Task: estimate the HSE result for Cu₃AsS₄ (P-43m, No. 215) (uniaxially strained by -1% along [110]) (remark: doubtful).
Answer: computed smallest direct gap 0.850 eV
Experimentally, unstrained Cu3AsS4 (Pmn21) has a smallest direct gap of 1.44 eV (optical and photocurrent spectra).

Q: What does PBE0 give for PdSe₆Br₂ (P-1, No. 2)?
A: The computed smallest direct gap is 2.319 eV.

Task: estimate the GGA-PBEsol result for ZrS2 (C2/m).
Answer: computed smallest direct gap 0.997 eV

Q: What does revM11 give for half-Heusler HfPdSn (+2.4% biaxial strain parallel to (111), zero out-of-plane strain)?
A: The computed smallest direct gap is 5.653 eV.